Simulation summary

1. hafnium tritelluride (space group P2$_{1}$/m, No. 11), Sn substitutional on Hf, 12.5% Sn: HSEsol (remark: doubtful) density of electronic states g(E) within roughly 0.4 eV on either side of the Fermi level 0.316 states/eV per atom
2. AgCa$_{6}$Pd$_{5}$ (010) (space group Cmmm, No. 65), 7.4 Å film: hybrid DFT (HSE06) work function 3.03 eV
3. TbC3O6H3 (space group No. 160), neutral vacancy on the oxygen sublattice (V_O) (3-fold site), 26-site supercell: DFT-PBEsol mean outward NN displacement Δr around the defect -0.524 Å, displacement d$_{max}$ of the most displaced host atom 0.886 Å
4. CdPbSe$_{2}$ (10$\bar{1}$0) (space group P6$_{3}$mc, No. 186), 7.3 Å film: DFT-PBEsol computed E$_{g}$ 1.33 eV
5. Al$_{4}$Co$_{2}$CuNi (space group Amm2, No. 38): hybrid DFT (HSE06) density of electronic states g(E) within roughly 0.4 eV on either side of the Fermi level 0.284 states/eV per atom
6. sillimanite (Al$_{2}$O$_{5}$Si), Fe substitutional on Si, 1 in 4: DFT (LDA) (remark: doubtful) computed widest DOS gap near the Fermi level E$_{F}$ 1.915 eV [expt.: undoped Al2O5Si (Pnma): band gap = 9.1 eV (single crystal, XPS valence edge plus core-level electron energy loss onset)]
7. PS$_{3}$Zn (space group R$\bar{3}$, No. 148), two-dimensional (2D) nanosheet, 1 layer: rVV10 computed smallest direct gap 2.357 eV
8. uranium diarsenide (100) (space group P4/nmm, No. 129), 5.9 Å film: DFT (LDA) computed E$_{g}$ 0.00 eV [expt.: bulk UAs2 (P4/nmm): band gap = 0 eV (a metal, no gap)]
9. BaSrBiSbO6 (space group R3), Pb substituting for Bi, 1 in 4: AM05 (remark: doubtful) net spin magnetic moment per cell 0.406 μ_B, largest local spin magnetic moment μ$_{spin}$ 0.083 μ_B
10. Cd$_{4}$MgO$_{5}$ (100) (space group I$\bar{4}$, No. 82), 15.7 Å film: hybrid DFT (HSE06) (remark: doubtful: it includes the strain energy of another functional's geometry) surface energy 1.59 J/m2
11. GeTa$_{2}$ (space group I4/mcm, No. 140): vdW-DF-C09 density of electronic states g(E) within roughly 0.4 eV on either side of the Fermi level 0.604 states/eV per atom
12. Sc2Fe3Cu (space group P63/mmc): MACE-MPA-0 (machine-learned potential) (remark: without LO-TO splitting) highest phonon wavenumber at q = 0 (without LO–TO splitting) 262 1/cm
13. AlRbSe$_{2}$ (space group C2/c, No. 15): DFT-PBEsol computed E$_{g}$ 2.55 eV
14. Y2Ni6B (space group Fm-3m), (111) surface, 4.5 Å film: DFT-PBEsol surface energy 1.49 J/m2
15. ClRhTe (space group C2/m, No. 12), two-dimensional (2D) nanosheet, 1 layer: r2SCAN+D3(BJ) conduction band minimum below the vacuum level 4.35 eV
16. TaW$_{7}$ (space group P$\bar{4}$m2, No. 115), Nb substitutional on Ta, 1 in 4: SevenNet-0 (machine-learned potential) substitution energy E$_{sub}$ 0.22 eV
17. Cl$_{6}$Cs$_{2}$HgPd (space group I4/mmm, No. 139): DFT (r2SCAN) lattice constant a 7.491 Å, c lattice constant 10.76 Å [expt.: a = 7.432, c = 10.874 Å (diffraction)]
18. Ba$_{6}$PtS$_{5}$ (010) (space group C2/m, No. 12), 13.4 Å film: hybrid DFT (HSE06) computed E$_{g}$ 2.75 eV
19. In$_{2}$ScZn, (001)-cut slab, about 7 Å thick ({0001} on the underlying hexagonal axes), with Ga for the outermost In: HISS+SOC work function 3.82 eV
20. CuIrS$_{2}$ (space group P2/m, No. 10): vdW-DF2 computed E$_{g}$ 0.25 eV
21. Au$_{4}$Ga$_{2}$In (space group R$\bar{3}$m, No. 166): MACE-MPA-0 (machine-learned potential) ΔH$_{f}$ -0.15 eV per atom
22. Al$_{2}$Ir$_{3}$Mn (space group P4/mmm, No. 123), Sn substitutional on Al, 1 in 8: DFT-PBEsol substitution energy E$_{sub}$ 2.42 eV
23. Rb4IrO4 (space group I4/m): r2SCAN+D3(BJ)-ATM (remark: not the ground state; doubtful) electron band mass 3.74 m₀
24. majindeite (Mg$_{2}$Mo$_{3}$O$_{8}$), Ag substitutional on Mo, 1 in 6: r2SCAN+D3(BJ)-ATM (remark: doubtful: this method may have relaxed the cell to another structure than the given one) substitution energy E$_{sub}$ 5.31 eV
25. B2 RhSm (110), 4.8 Å film: hybrid DFT (HSE06) magnetization M 2.70 μB per atom
26. monoclinic zirconium dioxide: SevenNet-l3i5 (machine-learned potential) ΔH$_{f}$ -3.35 eV per atom [expt.: formation enthalpy = -258.5 kcal/mol (monoclinic, 298 K)]
27. Mo$_{4}$Se$_{10}$W (space group Cm, No. 8): r2SCAN+SOC (remark: doubtful: it includes the strain energy of another functional's geometry) ΔH$_{f}$ -0.71 eV per atom
28. Sc$_{2}$Te (space group C2/m, No. 12): DFT-PBEsol shortest nearest-neighbor distance 2.862 Å
29. CoPt (space group I4$_{1}$/amd, No. 141): hybrid DFT (HSE06) (remark: doubtful: the run may have ended in a false, metastable or unconverged electronic or spin state) magnetization M 1.27 μB per atom [expt.: CoPt (tetragonal, P4/mmm): saturation moment per atom = 1.18 μB (low temperature)]
30. Cl$_{2}$CoH$_{6}$N$_{2}$ (space group Imma, No. 74), neutral N on the Cl site, 44-atom cell: DFT (r2SCAN) net spin magnetic moment per cell 8 μ_B, largest local spin magnetic moment μ$_{spin}$ 2.489 μ_B
31. C$_{3}$Hf$_{5}$N$_{4}$Ti$_{2}$ (space group R3m, No. 160): optB88-vdW density of electronic states g(E) within roughly 0.4 eV on either side of the Fermi level 0.279 states/eV per atom
32. O$_{6}$ScY$_{3}$ (space group R$\bar{3}$, No. 148), Ge substitutional on Sc (site 1 of 2), 1 in 4: DFT-PBEsol net spin magnetic moment per cell 1 μ_B, largest local spin magnetic moment μ$_{spin}$ 0.257 μ_B